First-principles data

| Compound | Symmetry | Case | Method | Remark | Result | expt. |
|---|---|---|---|---|---|---|
| BaCd4Al12TeSe8S12 | Fmm2 | - | r2SCAN meta-GGA | - | net spin moment 0.00 Bohr magnetons per atom | - |
| intermetallic CoNiSn₃ | P3̄m1, #164 | - | r2SCAN meta-GGA | - | atomic volume 18.5 Å³ per atom | - |
| Td-Te₂W | - | - | r2SCAN+rVV10 | - | atomic volume 26.4 Å³ per atom | - |
| C₄N₂ScTi₅ | P3̄m1, #164 | - | r2SCAN meta-GGA | - | atomic volume 10.2 Å³ per atom | - |
| CsTi2W5Si14N28 | Pm | - | r2SCAN meta-GGA | - | atomic volume 13.2 Å³ per atom | - |
| intermetallic MoNi₁₂Zn₃ | P4/mmm, #123 | - | r2SCAN meta-GGA | the magnetic order is undecided | largest atom-resolved magnetic moment 0.51 μ_B; μ0M 0.00 T; magnitude of the spin polarisation of the Fermi-level density of states 0.00 %; energy of the lowest non-ferromagnetic order relative to the ferromagnetic state -1 meV per magnetic atom | - |
| barium tin telluride (BaSn₁₂Te₁₃) | R3̄, #148 | - | r2SCAN+rVV10 | - | formation energy per atom -0.40 eV/atom | - |
| yttrium copper telluride (Y₄Cu₂Te₃) | P3̄m1, #164 | (011̄2) surface | r2SCAN meta-GGA | - | γ_surf 0.70 J m-2 | - |
| In₂O₅Te | Pnma, #62 | - | r2SCAN meta-GGA | - | formation energy per atom -1.48 eV/atom | - |
| As₃GeLiSi₂ | P6₃/m, #176 | - | r2SCAN+rVV10 | - | compression modulus 23 GPa | - |
| Y2Ge5 | Immm | - | r2SCAN meta-GGA | - | formation energy per atom -0.55 eV/atom | - |
| thallium copper tin selenide (Tl₂Cu₂SnSe₄) | Ibam, #72 | - | r2SCAN+rVV10 | - | formation energy per atom -0.36 eV/atom | - |
| zirconium nickel silicide (Zr₂Ni₃Si) | P6₃/mmc, #194 | - | r2SCAN meta-GGA | - | atomic volume 14.0 Å³ per atom | - |
| AsCa₂LaMg₂O₁₂Si₂ | I4₁/acd, #142 | - | a hybrid's calculation of manganese's light (HSE06 ΔSCF on r2SCAN+U's structure, scaled to measurement) | - | Mn²⁺ emission energy 1.59 eV | - |
| t-FeLiO₂ | Pna2₁, #33 | - | r2SCAN+U | - | largest atom-resolved magnetic moment 3.71 μ_B; μ0M 0.00 T; energy of the lowest non-ferromagnetic order relative to the ferromagnetic state -252 meV per magnetic atom | FeLiO2 (tetragonal, I41/amd): ordered moment = 4.5 μB (for Fe, 77 K) |
| Ba₄Cu₃F₄NaS₄ (101) | P4̄2m, #111 | - | r2SCAN meta-GGA | - | γ_surf 0.50 J m-2 | - |